{"formula": "Y4NiIr2", "sg": "R-3m", "xc": "DFT (r2SCAN)", "volume [A^3/atom]": 22.2}
{"formula": "Na4Nd3TmS8", "sg": "R-3m, #166", "xc": "DFT (r2SCAN)", "volume [A^3/atom]": 23.8}
{"formula": "CaY2H8", "sg": "Immm", "xc": "DFT (r2SCAN)", "volume [A^3/atom]": 9.6}
{"formula": "C36H34N2", "sg": "P-1, #2", "xc": "r2SCAN+rVV10", "volume [A^3/atom]": 9.0}
{"formula": "CsLiTiF6", "sg": "Pbcn, #60", "xc": "DFT (r2SCAN)", "volume [A^3/atom]": 15.6, "expt.": "volume 15.73 Å³/atom (295 K, diffraction)"}
{"formula": "YMnAl", "sg": "Imma, #74", "xc": "DFT (r2SCAN)", "volume [A^3/atom]": 20.1}
{"formula": "ScCu5", "sg": "F-43m", "xc": "DFT (r2SCAN)", "volume [A^3/atom]": 13.2}
{"formula": "Fe5Rh", "sg": "Cmmm, #65", "xc": "DFT (r2SCAN)", "volume [A^3/atom]": 12.3}
{"formula": "Ra3TiNb2O9", "sg": "C2/m", "xc": "r2SCAN+U", "volume [A^3/atom]": 14.1}
{"formula": "Mg3RuPd2Sn3", "sg": "P-62m, #189", "xc": "DFT (r2SCAN)", "volume [A^3/atom]": 18.6}
{"formula": "AlGeI", "sg": "Cmcm, #63", "xc": "r2SCAN+rVV10", "volume [A^3/atom]": 30.2}
{"formula": "RhSbF6", "sg": "Fm-3m", "xc": "DFT (r2SCAN)", "volume [A^3/atom]": 17.8}
{"formula": "Mg2Pd3Au3", "sg": "Pmmm, #47", "xc": "DFT (r2SCAN)", "volume [A^3/atom]": 16.1}
{"formula": "TiIrP", "sg": "Pnma, #62", "xc": "DFT (r2SCAN)", "volume [A^3/atom]": 13.8}
{"formula": "HfFe4Ga", "sg": "F-43m, #216", "xc": "DFT (r2SCAN)", "volume [A^3/atom]": 13.5}
{"formula": "MnPaBr6", "sg": "R-3, #148", "xc": "r2SCAN+U+rVV10", "volume [A^3/atom]": 31.0}